Computed values

LDA run on Y3HfO in Pm-3m finished: density of electronic states g(E) within roughly 0.4 eV on either side of the Fermi level = 1.073 states/eV per atom
HSE06 run on SrCaO₂ in R3̄m, superlattice, 1/1 stacking finished: directional harmonic mean hole mass ⟨1/mh*⟩⁻¹ = 0.844 mₑ
PET-OMat-S (machine-learned potential) run on Rb₂ZrI₃Br₃ in R3̄m, superlattice, 2/2 stacking finished: cell volume per atom = 42.6 A^3/atom
BEEF-vdW run on BeAlGaTe₄ in I4̄, superlattice, 1/1 stacking finished: formation enthalpy = -0.37 eV per atom
PET-OMAD-S (machine-learned potential) run on beta-CuCNS in R3m finished: formation enthalpy = 0.15 eV per atom
HSE06 run on Ca₂Sn₄Se₃S₃ in P2/m, superlattice, 1/1 stacking finished: theoretical band gap = 0.77 eV
PET-OMat-S+D3(BJ) (machine-learned potential) run on CaMg₂Se₃ in P3̄m1 finished: modulus of rigidity (Hill average) = 43.00 GPa, Young's modulus (Voigt–Reuss–Hill average) = 104.7 GPa, elastic constant C11 = 114.8 GPa, elastic constant C12 = 35.81 GPa, elastic constant C13 = 33.72 GPa, elastic constant C33 = 118.3 GPa
r²SCAN+SOC run on Hf2TaNbSi2 in Pma2, 2 + 2 superlattice (remark: doubtful: it includes the strain energy of another functional's geometry) finished: formation enthalpy = -0.71 eV per atom
PBEsol+DMFT run on Ni₃Bi in Pm3̄m finished: largest screened d-shell local moment in the paramagnetic phase = 0.101 μ_B, highest instantaneous on-site magnetic moment of the d electrons = 0.973 μ_B, quasiparticle mass enhancement = 1.546
r2SCAN run on Ta₄VWMn₂ in P4/mmm, superlattice, 2/2 stacking finished: formation enthalpy = -0.05 eV per atom
rMS-RPBEl run on LuScCu₂Si₂ in P6̄m2, superlattice, 2/2 stacking (remark: doubtful: it includes the strain energy of another functional's geometry) finished: formation enthalpy = -0.60 eV per atom
PBEsol run on L21 TiCo₂Si finished: total magnetic moment per atom = 0.48 μB/atom [lab value: saturation moment per atom = 0.4725 μB (polycrystal, 2 K, SQUID-VSM saturation magnetization)]